Computed values

We ran r2SCAN meta-GGA on Mn1 N1 (Pmmn, no. 59) and found that its 3d-projected electron count per Mn site in the occupied bands is 5.2, its centroid of the occupied Mn 3d PDOS (EF = 0) is -3.22 eV, its 2p-projected electron count per N site in the occupied bands is 4.3 and its centroid of the occupied N 2p PDOS (EF = 0) is -4.69 eV.

We ran r2SCAN meta-GGA on Ag4 Ga2 Zn1 (Immm, no. 71) and found that its 400–700 nm absorption cross section per volume of a sphere in water in the small-particle limit is 12 μm²/μm³ and its 700–1350 nm absorption cross section per volume of a sphere in water in the small-particle limit is 2.1 μm²/μm³.

We ran r2SCAN meta-GGA on Ag3 F7 Mg2 (I4/mmm, no. 139) and found that its atomic volume is 12.7 Å³ per atom.

When Al3 Sc3 Si2 Zn1 (P-62m, no. 189) is calculated with r2SCAN meta-GGA, the ε2 at 3 eV excluding the intraband (Drude) term is 18 and the ε2 at 5 eV excluding the intraband (Drude) term is 8.9.

We ran r2SCAN meta-GGA on In1 La1 Sr2 (P4mm, no. 99) and found that its resistivity–mean free path product along the worst axis is 69.8 ×10⁻¹⁶ Ω m² and its spin polarisation of the current is -23 %.

We ran r2SCAN meta-GGA on Am1 Cl3 (P63/m, no. 176) and found that its atomic volume is 25.3 Å³ per atom. In experiments on it, the volume is 24.86 Å³/atom (diffraction).

We ran r2SCAN+U on Ag5 Cl8 Cr1 (Cmmm, no. 65) and found that its shortest Cr–Cl distance is 2.37 Å and its shortest Ag–Cl distance is 2.69 Å.

When B4 Ce1 O12 Y3 (R32, no. 155) is calculated with r2SCAN+U, the shortest B–O distance is 1.37 Å, the shortest Y–O distance is 2.24 Å and the shortest Ce–O distance is 2.49 Å.

When C17H19ClO (P-1, no. 2) is calculated with r2SCAN+rVV10, the shortest H–O distance is 0.97 Å, the shortest C–H distance is 1.08 Å, the C–C nearest-neighbor distance is 1.39 Å, the shortest C–O distance is 1.43 Å and the shortest C–Cl distance is 1.82 Å.

When C12H17ClO3 (P-1, no. 2) is calculated with r2SCAN+rVV10, the shortest H–O distance is 0.97 Å, the shortest C–H distance is 1.09 Å, the shortest C–O distance is 1.21 Å, the C–C nearest-neighbor distance is 1.49 Å and the shortest C–Cl distance is 1.83 Å.

We ran r2SCAN meta-GGA on Co2 Pt1 Si4 (R-3m, no. 166) and found that its bulk modulus is 193 GPa.

We ran r2SCAN+U on La1 O12 Ti6 (Cm, no. 8) and found that its conduction-band effective mass is 6.00 m_0.

We ran r2SCAN meta-GGA on Co4 Fe1 Ni8 (C2/m, no. 12) and found that its fractional change in magnetic moment per fractional change in volume is 0.52 and its incompressibility K is 215 GPa.

When AgSn2GeTe4 (P2/m) is calculated with r2SCAN+rVV10, the resistivity–mean free path product along the worst axis is 36.3 ×10⁻¹⁶ Ω m².

When Ac1 Bi2 Na3 S6 (C2/m, no. 12) is calculated with r2SCAN+rVV10, the electron m* (∥ b) is 0.58 m_0, the electron effective mass along [100] is 0.60 m_0 and the electron effective mass perpendicular to the ab plane is 11 m_0.

We ran r2SCAN+rVV10 on Br1 Cl5 I1 (C2, no. 5) and found that its principal component of the electric field gradient at the bromine site is 127 ×10²¹ V/m², its electric field gradient asymmetry η at the bromine nucleus is 0.06, its abs(CQ) for Br is 947 MHz and its highest nuclear quadrupole resonance frequency of bromine is 474 MHz.

When Mn5 Ru6 Si1 (Immm, no. 71) is calculated with r2SCAN meta-GGA, the atomic volume is 13.2 Å³ per atom.

We ran r2SCAN meta-GGA on Ga3 In2 Zn1 (Cm, no. 8) and found that its average atomic basin volume of zinc from Bader analysis is 16.9 Å3, its average atomic basin volume of indium from Bader analysis is 23.3 Å3 and its average atomic basin volume of gallium from Bader analysis is 19.6 Å3.

When Co2VTe3 (P21/m) is calculated with r2SCAN+rVV10, the formation enthalpy is -0.19 eV atom⁻¹.

When Fr1 N2 Ta1 (Fd-3m, no. 227) is calculated with r2SCAN meta-GGA, the shortest Ta–N distance is 1.93 Å and the shortest Fr–N distance is 3.70 Å.

We ran r2SCAN meta-GGA on Mo2 Ni6 Rh1 (C2/m, no. 12) and found that its density of electronic states at εF is 0.59 per eV per atom.

We ran r2SCAN meta-GGA on Al1 Ba1 Mg1 Sn2 (I-4m2, no. 119) and found that its ε2 at 0.5 eV excluding the intraband (Drude) term is 29, its ε2 at 0.75 eV excluding the intraband (Drude) term is 18, its ε2 at 1 eV excluding the intraband (Drude) term is 16, its ε2 at 1.25 eV excluding the intraband (Drude) term is 14, its ε2 at 1.5 eV excluding the intraband (Drude) term is 17 and its ε2 at 2 eV excluding the intraband (Drude) term is 23.

We ran r2SCAN meta-GGA on O2 Pb1 Pt1 (Imma, no. 74) and found that its calculated change in the smallest direct energy gap per unit volumetric strain is 9.36 eV and its incompressibility K is 97.4 GPa.

When Au6 Cu2 Zn1 (C2/m, no. 12) is calculated with r2SCAN meta-GGA, the L* value is 85, the redness (a*) is 5, the CIE 1976 b* coordinate is 16 and the CIELAB chroma C* is 17.

When Y2ScZn2 (Immm) is calculated with r2SCAN meta-GGA, the unscreened free-carrier plasma energy ħω_p is 3.32 eV, the minimum unscreened ħω_p over polarizations is 2.26 eV, the lowest-energy plasmon is 12.80 eV, the Q_LSP (−ε′/ε″) at 633 nm is 0.30, the solar absorptance αs (opaque) is 44 % and the light transmittance τv of a 10 nm layer is 40 %.

We ran r2SCAN meta-GGA on Y3CuGa3Ge2 (P-62m) and found that its plasma energy ħω_p is 3.63 eV, its vF,rms is 5.35 ×10⁵ m/s, its λ × ρ0 is 20.8 ×10⁻¹⁶ Ω m², its min. plasma freq. is 3.56 eV, its largest principal plasma frequency is 3.66 eV and its ρ0λ along the best axis is 20.0 ×10⁻¹⁶ Ω m².

When Np1 O8 Rb1 S2 (P21/c, no. 14) is calculated with r2SCAN meta-GGA, the separation of the two highest valence bands in the VBM spin channel is 0.00 eV and the energy separation between the spin-up and spin-down valence-band maxima is 2.98 eV.

When Cu1 F4 Zn1 (Cmmm, no. 65) is calculated with r2SCAN meta-GGA, the calculated E_gap is 0.70 eV.

We ran r2SCAN meta-GGA on O2 Si1 (I-43m, no. 217) and found that its 3p-projected electron count per Si site in the occupied bands is 0.9, its Si 3p-band center vs. VBM (occupied states) is -4.48 eV, its 2p-projected electron count per O site in the occupied bands is 5.2 and its O 2p-band center vs. VBM (occupied states) is -2.63 eV.

We ran r2SCAN meta-GGA on Rh2 Sc3 Si2 (Pbcm, no. 57) and found that its formation enthalpy is -1.02 eV atom⁻¹.

We ran r2SCAN+SOC on Ga3 In1 Te4 (P63mc, no. 186) and found that its spin splitting of the valence band is 0.00 meV, its spin splitting of the conduction band is 0.00 meV and its spin-splitting parameter α of the conduction band is 0.21 eV Å.

We ran r2SCAN meta-GGA on Gd3Mg3InGa2 (P-62m) and found that its average Gd Bader charge is 1.31 e, its average Mg Bader charge is 1.36 e, its average In Bader charge is -3.00 e and its average Ga Bader charge is -2.51 e.